GGA-PBE gives a sheet of GaTe (constrained to the GaSe lattice) a calculated band gap of 0.70 eV.

HSE06@PBE gives As₂CsF₁₂Tl (P-1) ((001) in-plane biaxial strain of -1.2%) a calculated band gap of 6.14 eV.

DFT-LDA predicts that Sc2InGaO6 (R3) (+1.5% biaxial strain in the (0001) plane, other dimensions held) has a calculated band gap of 3.07 eV.

HSE gives Be₃CdO₄ (I-42m) (constrained to the Be₃MgO₄ lattice) a calculated band gap of 5.17 eV.

GLLB-SC predicts that O₆SnSr₂Zr (P4/m) (+1% (110) biaxial strain, out-of-plane dimension fixed) has a calculated band gap of 5.84 eV.

GGA-PBEsol predicts that Si₆Ta₂Ti (C222) (ε_[010] = -2%, uniaxial) has a calculated band gap of 0.00 eV.

GW (G₀W₀@PBE) predicts that AsGa ((110) in-plane biaxial strain of -1.2%) has a calculated band gap of 1.03 eV. In experiments on unstrained AsGa (zincblende, F-43m), the band gap is 1.42 eV (300 K, spectroscopic ellipsometry).

RPBE gives ordered PtGe₀.₅Si₀.₅ (P2₁/m) ((010) in-plane biaxial strain of +0.5%) a calculated band gap of 0.00 eV.

B3LYP gives ordered Ge₀.₂₅Si₀.₇₅O₂ (C2) a calculated band gap of 6.94 eV.

GGA-PBE predicts that γ-MoC (P-6m2) has a calculated band gap of 0.00 eV. When MoC (phase not stated) is measured, the band gap is 0 eV (a metal, no gap).

vdW-DF predicts that Mg3CdF8 (Cmmm) (+4.5% uniaxial strain along [100], other dimensions held) has a calculated band gap of 5.11 eV.

HSE06@PBE gives ordered Si₀.₅Ge₀.₅ (Cm) (remark: doubtful: the step to a band edge, which was taken from another method's bands, may not hold here) a calculated band gap of 0.66 eV. Measurements on Si0.5Ge0.5 (alloy, amorphous) find an optical gap of 1.45 eV (film, hydrogenated a-Si,Ge:H, about 50 at.% Ge, glow discharge, Tauc plot).

GGA-PBEsol predicts that Cu4ICl3 (P-43m) (-3% biaxial strain in the (111) plane, other dimensions held) has a calculated band gap of 0.49 eV.

HSE predicts that HfPdS₄ (P2/m) has a calculated band gap of 0.78 eV.

GGA-PBE predicts that GeHfZn₂ (P4/mmm) has a calculated band gap of 0.00 eV.

GGA-PBEsol gives Al₃InN₂P₂ (Pm) (constrained to the GaAl₃N₂P₂ lattice) a calculated band gap of 0.16 eV.